C8H24F6N2Tc (R-3): calculated and measured properties

Volume. Calculations give 8.51 Å³/atom with r²SCAN+rVV10. Measurements give 9.01 Å³/atom (200 K, diffraction).